According to GFN1-xTB (tight binding), orthorhombic Zr$_2$SeS (Imm2) has a volume per atom of 20.9 Å^3/atom. According to PET-OMat-S (machine-learned potential), orthorhombic Ba$_3$ZrTi$_2$O$_9$ (Cmm2) (-0.8% equibiaxial strain in (100)) has a volume per atom of 13.9 Å^3/atom. According to r2SCAN+rVV10, monoclinic Y$_3$In$_3$AlGaN$_8$ (Cm) (remark: doubtful) has a harmonic average of the effective mass of holes over crystal directions of 0.902 mₑ. At the DFT-PBEsol level, tetragonal Al2GaInN4 (No. 111) (-1.6% [001] uniaxial strain) shows a mean ε$_{trans}$ of 0.589 %. At the DFT-PBEsol level, a nanosheet of AsI$_3$ (ε$_{biax}$ = +2% in plane) shows an average nearest-neighbor distance of 2.855 Å, a distance between the outermost atomic planes of 3.289 Å, a minimum first-shell distance around As of 2.855 Å and a longest As–X distance (X = first-shell neighbor) of 2.855 Å. At the DFT-r2SCAN level, tetragonal PbBiSbTe$_4$ (I$\bar{4}$m2) (pressure: 1 GPa) shows a volume strain ε$_V$ of -2.389 %. According to DFT-PBE, a nanosheet of InS (uniaxial strain ε$_{yy}$ = +0.75%, y in-plane and ⊥ shortest lattice vector) (remark: without LO-TO splitting) has an ω$_{max}$(Γ) of 277 cm⁻¹. According to GFN1-xTB (tight binding), trigonal PtS$_2$ (P$\bar{3}$m1) (uniaxially strained by -1.5% along [11$\bar{2}$0], zero transverse strain) has a lowest zone-center optical phonon frequency (negative if imaginary) of -283.2 cm⁻¹. According to DFT-PBEsol, orthorhombic AgCu$_3$In$_2$ (Amm2) (+2.4% equibiaxial strain in (001)) has an average DOS within approximately ±0.2 eV of the Fermi level of 0.275 states/eV per atom and a mean in-plane stress σ$_∥$ (positive = tensile) of 2.560 GPa. According to DFT-PBE, trigonal SrCd$_2$As$_2$ (P$\bar{3}$m1) (using the SrCd$_2$P$_2$ cell parameters) has a lowest zone-center optical phonon frequency (negative if imaginary) of 65.72 cm⁻¹. At the revPBE+D3 level, tetragonal MgSn$_5$O$_6$ (P4mm) (+2.4% equibiaxial strain in (001)) shows a calculated band-gap energy of 0.79 eV. According to PET-MAD-S 1.6 (machine-learned potential), hexagonal Sr$_2$Y$_2$CP$_2$ (P$\bar{6}$m2) has a formation energy from the elements of -0.71 eV per atom. At the DFT-r2SCAN level, hexagonal Ca$_6$MnN$_5$ (P6$_3$/mcm) (without spin polarization) (remark: doubtful: it includes the strain energy of another functional's geometry) shows an energy relative to the FM-initialized state of 1293 meV per Mn atom. At the DFT-PBEsol level, monoclinic Pd$_2$TeSe$_3$ (P2$_1$) (uniaxially strained by +1% along [001], zero transverse strain) shows an average nearest-neighbor distance of 2.562 Å, a minimum first-shell distance around Se of 2.522 Å and a longest Se–X distance (X = first-shell neighbor) of 2.670 Å. According to DFT (LDA), triclinic Re$_2$S$_4$Cl$_5$ (P1) has a net magnetization of 0.09 μB/atom. At the SCAN level, monoclinic FeCo$_4$ (C2/m) (+3% axial strain in the [100] direction) shows an average DOS within approximately ±0.2 eV of the Fermi level of 0.628 states/eV per atom, a spin polarisation in the vicinity of the Fermi level of -59.18 % and a maximum local spin moment of 2.785 μB. At the GLLB-SC level, monoclinic Ge$_4$S$_2$SeTe (Pm) shows a calculated smallest direct gap of 0.569 eV. According to vdW-DF-cx, tetragonal Ba$_2$HfPbO$_6$ (P4/mmm) has a formation energy from the elements of -2.79 eV per atom. At the DFT-PBEsol level, monoclinic BiSbTe$_3$ (C2/m) (remark: doubtful: it includes the strain energy of another functional's geometry) shows a formation energy from the elements of -0.11 eV per atom. According to DFT-PBEsol, RhCuAl6 (P-6m2) (at 2.5 GPa) has an average DOS within approximately ±0.2 eV of the Fermi level of 0.341 states/eV per atom. According to PET-MAD-S 1.6 (machine-learned potential), monoclinic PdNi$_7$Ge$_4$Si$_4$ (Pm) (+1.6% axial strain in the [001] direction) has a volume per atom of 13.1 Å^3/atom. According to SevenNet-0 (machine-learned potential), orthorhombic Si$_3$GeSn$_2$ (Imm2) has a formation energy from the elements of 0.11 eV per atom. At the DFT (LDA) level, Pt2Mo-type VNi2 (Immm) (-0.5% biaxial strain in the (100) plane) shows a calculated band-gap energy of 0.00 eV. At the GW (G0W0@PBEsol) level, alpha-LiAlO2 (R-3m) (+1.2% biaxial strain in the (0001) plane) shows a calculated band-gap energy of 8.89 eV. At the PBE+U level, tetragonal EuPt$_2$Bi$_2$ (P4/nmm) shows a formation energy from the elements of -0.54 eV per atom. At the PBE+U level, cubic Ni$_4$MnGeO$_8$ (F$\bar{4}$3m) shows a lattice parameter along the a axis of 8.350 Å. According to r2SCAN+D3(BJ), NaCl-type GdN (-1% equibiaxial strain in (110)) has a net magnetization of 3.50 μB/atom. As measured, unstrained GdN (Fm-3m) has a saturation moment per atom of 3.3 μB (0 K). At the DFT (LDA) level, orthorhombic AgAu$_2$ (Immm) (-3% equibiaxial strain in (001)) shows an average DOS within approximately ±0.2 eV of the Fermi level of 0.262 states/eV per atom, a ⟨v$_F$⟩ of 12.39 10⁵ m/s, an energy relative to the unstrained structure of 20.09 meV/atom and a mean in-plane stress σ$_∥$ (positive = tensile) of -6.230 GPa. At the DFT (LDA) level, monoclinic Li$_2$MnO$_3$ (+3% equibiaxial strain in (001)) shows a lattice parameter along the a axis of 4.978 Å, a unit cell dimension b of 8.607 Å, a c of 4.867 Å, a density of 3.969 g/cm^3, an average nearest-neighbor distance of 1.931 Å and a minimum first-shell distance around O of 1.886 Å. In the lab, Li2MnO3 (monoclinic layered, honeycomb ordered, C2/m) shows a = 4.928, b = 8.527, c = 5.022 Å (synchrotron powder diffraction, on the paper's own axes). In the lab, unstrained Li2MnO3 (monoclinic, C2/m) shows a density of 3.9 g/cm³. According to MACE-MPA-0 (machine-learned potential), Ge2CSe6 (C222) (remark: doubtful: it relaxed to a cell whose proportions differ from the given one's by over 8%) has a lowest zone-center optical phonon frequency (negative if imaginary) of -34.73 cm⁻¹. At the DFT-PBEsol level, tetragonal AgInFe$_2$Te$_4$ (I$\bar{4}$2m) (-1.5% equibiaxial strain in (001)) shows an average DOS within approximately ±0.2 eV of the Fermi level of 0.899 states/eV per atom, a maximum local spin moment of 2.783 μB, an energy relative to the unstrained structure of 1.832 meV/atom and a mean in-plane stress σ$_∥$ (positive = tensile) of -0.623 GPa. According to DFT-PBEsol, rhombohedral ScInN$_2$ (R$\bar{3}$m) has a compression modulus of 191 GPa.